Simulation summary

Calculations on Ag3SbO4 in #218 ([110] axis strained uniaxially by +1%) with DFT-HSE06 yield a V/N of 15.9 A^3/atom.

With DFT-r2SCAN, we obtain for Mg2CdZnS4 in #121 a total (electronic + ionic) dielectric constant of 7.5.

Calculations on BaSrMg2Zn4Ge4 in C2/m with DFT-r2SCAN yield an average distance d_avg from Sr to the 14 nearest atoms of 3.530 Å and an average distance d_avg from Ba to the 14 nearest atoms of 3.531 Å.

With MACE-MPA-0 (machine-learned potential), we obtain for Cd3Al3Sb3S2O in #8 a G_Hill of 16.09 GPa, a Young's modulus (Voigt–Reuss–Hill average) of 43.54 GPa, a maximum phonon frequency at Γ (simulation cell) of 620.3 cm-1, a mixing energy relative to CdAlSbS and CdAlSbO in the R3m structure of 5.062 meV atom⁻¹, a νH of 0.353 and a longitudinal sound velocity vl (polycrystalline) of 3.923 km/s.

With DFT-r2SCAN, we obtain for Zr3Mo2 in #166 (using the Ti3Mo2 cell parameters) a mean NN distance of 2.660 Å and an average distance from the Zr site to its 14 nearest neighbors of 2.945 Å.

With DFT-PBEsol, we obtain for Ba2SrSnO in P4/mmm a formation enthalpy of -1.51 eV atom⁻¹.

With PET-OMat-S+D3(BJ) (machine-learned potential), we obtain for BeZn3S4 in #215 a V/N of 18.0 A^3/atom.

Calculations on gamma-GaSe in R3m (+0.8% uniaxial strain along [11-20]) with PBE0 yield a calculated lowest direct band-gap energy E_dir of 2.439 eV. In experiments on unstrained GaSe (R3m), the band gap is 2.0 eV.

With HSE12, we obtain for Cu2Sb-type manganese aluminum germanide (remark: doubtful) a V/N of 16.9 A^3/atom. Experiment gives MnAlGe (P4/nmm) a volume of 15.15 Å³/atom (diffraction).

Calculations on CaY2O4 in #63 with PET-OMAD-S (machine-learned potential) yield a V/N of 13.8 A^3/atom.

With DFT-r2SCAN, we obtain for Heusler ZrNi2In a V/N of 15.4 A^3/atom.

Calculations on Sc2PBi in #194 (under 2 GPa) with DFT-HSE06 (remark: without LO-TO splitting) yield a highest phonon wavenumber at q = 0 (without LO–TO splitting) of 302 cm-1.

Calculations on Ta2TiC3 in #129 with DFT-r2SCAN yield a phonon-limited basal-plane resistivity at 300 K of 22.11 uOhm cm, a c-axis resistivity due to electron-phonon scattering at 300 K of 19.16 uOhm cm, an electron-phonon coupling strength λ of 0.760 and a mean free path of electrons at 300 K of 4.540 nm.

With BLYP, we obtain for SnGe4 in #160 (under 1.5 GPa) a calculated band gap Eg of 0.00 eV.

Calculations on ScV3O6 in #146 with DFT-r2SCAN yield a total magnetic moment per atom of 0.60 Bohr magnetons per atom.

Calculations on TiRh2Cu in P4/mmm with DFT-HSE06 yield an elastic modulus C13 of 188.7 GPa, an elastic modulus C33 of 287.8 GPa, an elastic modulus C44 of 120.9 GPa, a νH of 0.314, a longitudinal sound velocity vl (polycrystalline) of 5.906 km/s and a S-wave velocity of the polycrystalline material of 3.078 km/s.